When I-gold(I) bromide is calculated with GW (G0W0@PBEsol), the theoretical energy band gap is 2.37 eV. We ran HSE06@PBE on tungsten trioxide (Pm-3m) (ε_biax = +0.8% in the (111) plane) and found that its theoretical energy band gap is 2.15 eV. In the lab, unstrained WO3 (monoclinic, P21/c) shows a band gap of 2.61 eV (powder, UV-vis diffuse reflectance). We ran DFT-LDA on InScO3 (C2/m) and found that its theoretical energy band gap is 2.61 eV. When Fe4Co3Pt (Cmmm) (uniaxially strained by +2% along [010]) is calculated with PW91, the theoretical energy band gap is 0.00 eV. When Nb3V3Sn2 (R32) is calculated with GGA-PBE, the theoretical energy band gap is 0.00 eV. We ran GGA-PBE on ZrNbC2 (R-3m) (uniaxially strained by -1.5% along [0001]) and found that its theoretical energy band gap is 0.00 eV. When ordered Hf0.5Ti0.5O2 (P21/c) (uniaxially strained by +2% along [100]) is calculated with r2SCANh, the theoretical energy band gap is 3.46 eV. Experimentally, Hf0.5Ti0.5O2 (orthorhombic, Pbcn) has an optical gap of 3.42 eV (film, as deposited, indirect allowed transition, XPS Hf:Ti 0.48:0.52, optical absorption). When ordered Ge0.5Si0.5O2 (P1) (C2-ordered, unlike-pair fraction 25%) is calculated with GGA-PBE, the theoretical energy band gap is 3.73 eV. When Nb2S5 (I4/mmm) (at 2 GPa) is calculated with DFT-LDA, the theoretical energy band gap is 0.00 eV. When K2TeOF4 (Cmcm) (at p = 3 GPa) is calculated with GGA-PBEsol, the theoretical energy band gap is 4.68 eV. When SiGe (P63mc) (-3% biaxial strain in the (0001) plane) is calculated with PBE0, the theoretical energy band gap is 1.40 eV. In the lab, Si0.5Ge0.5 (alloy, amorphous) shows an optical gap of 1.43 eV (film, hydrogenated a-Si,Ge:H, about 50 at.% Ge, magnetron sputtered, Tauc plot). We ran GGA-PBE on rubidium tin iodide (Pm-3m) and found that its theoretical energy band gap is 0.47 eV. When La4FeCuO8 (Cmmm) (ε_biax = +1.6% in the (010) plane) is calculated with GGA-PBEsol, the theoretical energy band gap is 0.00 eV. We ran r2SCAN meta-GGA on LiBiO3 (R-3c) and found that its theoretical energy band gap is 1.06 eV. When LiBiO3 (Pccn) is measured, the optical gap is 1.8 eV (diffuse reflectance). We ran GGA-PBE on K2CoNiO4 (P-3m1) and found that its theoretical energy band gap is 0.00 eV. We ran DFT-LDA on KBaInP2 (P-4m2) and found that its theoretical energy band gap is 0.00 eV. When YRu3Si2 (P6/mmm) is calculated with revTPSS, the theoretical energy band gap is 0.00 eV. We ran GGA-PBEsol on Cd3SnS2Te2 (P4/mmm) (at p = 1 GPa) and found that its theoretical energy band gap is 0.00 eV. When Li6CuZn (P-6m2) is calculated with optB88-vdW, the theoretical energy band gap is 0.00 eV. When ordered Hg0.5Zn0.5S (Cm) (uniaxially strained by +3% along [010]) is calculated with HSE06@PBE, the theoretical energy band gap is 1.52 eV. When TiSi2C3 (P3m1) is calculated with TPSS, the theoretical energy band gap is 0.00 eV. We ran PBE+D3(BJ) on ordered InSe0.5S0.5 (Pm) (uniaxially strained by -3% along [100]) and found that its theoretical energy band gap is 0.68 eV. When TaNbO5 (Pm) is calculated with GGA-PBE, the theoretical energy band gap is 1.77 eV. When VFe2Co (P4/mmm) (+1.5% uniaxial strain along [100]) is calculated with GGA-PBEsol (remark: doubtful), the theoretical energy band gap is 0.00 eV.